formula, symmetry, system, theory, remark, result, experiment
CuGePS, Pca21, -, r²SCANh, without LO-TO splitting, highest Γ-point phonon frequency 410 cm⁻¹, -
CuPdSbS3, "P2_12_12_1, #19", -, HSE06 hybrid DFT, -, theoretical E_gap 1.34 eV, -
Mg2CdSeS2, "P3m1, #156", -, the Bethe-Salpeter equation (on r²SCAN's bands), -, BSE binding energy of the lowest singlet exciton 0.149 eV; energy offset ΔE of the lowest optically bright exciton from the lowest singlet state 4 meV; energy of the first non-dark singlet exciton relative to the lowest singlet 4 meV; total oscillator strength of the lowest bright exciton 0.15 per nm³; lowest bright exciton oscillator strength for optimally polarised light 0.2 per nm³, -
Y2TiN3, "I4/mmm, #139", -, r2SCAN meta-GGA, -, volume per atom 13.0 Å3/atom, -
CrGeSbO6, "P4_2nm, #102", -, r²SCAN+U, -, theoretical E_gap 2.46 eV, -
Co3Al2Si, "P-3m1, #164", -, r2SCAN meta-GGA, -, shear modulus μ 120 GPa; tensile modulus 301 GPa, -
CaAuBi, "P6_3mc, #186", -, r²SCAN+rVV10, -, volume per atom 25.7 Å3/atom, CaAuBi (F-43m): volume = 26.80 Å³/atom (diffraction)
HgCdPCl, "Pna2_1, #33", -, "HSE06, on the structure from r²SCAN+rVV10", -, ε_∞ (HSE06) 4.77, -
wurtz-stannite Ag2CdGeS4, -, -, HSE06 hybrid DFT, -, theoretical direct band gap 1.76 eV, Ag2CdGeS4 (Pna21): band gap = 2.32 eV (UV/vis/NIR diffuse reflectance)
Ba4UN4, "C2/m, #12", -, "Meep, on r²SCAN", -, wire-grid polarizer extinction ratio at 193 nm 21.5 dB; WGP transmittance at 193 nm 29 %, -
Fe4CoAl5, "P4/mmm, #123", -, r2SCAN meta-GGA, -, ρ_calc 5.55 g cm⁻³; E_compound − E_competing phases 17 meV/atom; cohesive energy per atom 4.42 eV/atom; D(E_F) 0.26 per eV per atom, -
ordered BeTe0.75Se0.25, "P-4m2, #115", -, HSE06 hybrid DFT, -, E_f -0.58 eV/atom, -
ordered Sc3.5In1.5N, "I4/mmm, #139", temperature: 300, Boltzmann equation in the hybrid HSE06, "without scattering by electrons; metallic, and in good metals electrons carry most of the heat; the lattice part leaves out scattering by electrons, so may be too high", "HSE06 lattice thermal conductivity κ_lat at 300 K, averaged over x, y and z 9.05 W/(m K); HSE06-BTE phonon thermal conductivity at 300 K, minimised over all directions 2.95 W/(m K); κ_L,max/κ_L,min at 300 K (HSE06, BTE) 4.10", -
CaBi4O9, "Cmc2_1, #36", -, r²SCAN+rVV10, -, pressure coefficient of the mean refractive index -5.39 10⁻³ per GPa; largest stress-optical coefficient 8.50 per TPa; largest longitudinal-mode acousto-optic figure of merit 11.26 10⁻¹⁵ s³/kg; Brillouin figure (n⁷p²/ρv)_max 446.7 10⁻⁹ m² s/kg, -
Ho3Fe4Ge4, "Immm, #71", -, r2SCAN meta-GGA, -, C*_ab 4; CIE 1976 lightness (L*) 75.7; CIELAB a* 0.00; CIELAB b* 4; plasma energy (minimum over polarisation directions) 1.32 eV; intermediate-to-maximum principal plasma frequency ratio 0.61, -
YCuSi2, "Cmcm, #63", -, r2SCAN meta-GGA, -, "RMS Fermi velocity v_F,rms 6.59 10⁵ m/s; ω_p (E ∥ a) 3.64 eV; plasma frequency for light polarized along b 3.47 eV; c-axis plasma energy ħω_p 4.08 eV", -